First-principles data

According to HSE, ordered In0.8Al0.2P0.8Sb0.2 (#44) has a computed smallest direct gap of 0.965 eV. At the GGA-PBEsol level, RbYS2 (P63/mmc) (+0.75% biaxial strain in the (10-10) plane) shows a volume of 27 Å³/atom. When unstrained RbYS2 (R-3m) is measured, the volume is 26.95 Å³/atom (302 K, diffraction). According to HSE, MoCoRh5Pb (Pmmm) has a computed band gap of 0.0 eV. At the TM level, ordered Mg0.4Zn0.2Cd0.4O (#44) shows a volume of 14 Å³/atom. At the Tersoff (force field) level, CSi3 (#156) (6 GPa) shows a volume of 14 Å³/atom. According to HSE, lead magnesium tin telluride (Pb2MgSnTe4) (#166) has a formation enthalpy of -0.5 eV/atom. According to HSE, potassium scandium fluoride (K2ScF5) (#123) has a computed band gap of 8.3 eV. According to SevenNet-0 (machine-learned potential), As2O2Se (#139) (remark: without LO-TO splitting) has a highest Γ-point phonon frequency of 479 1/cm.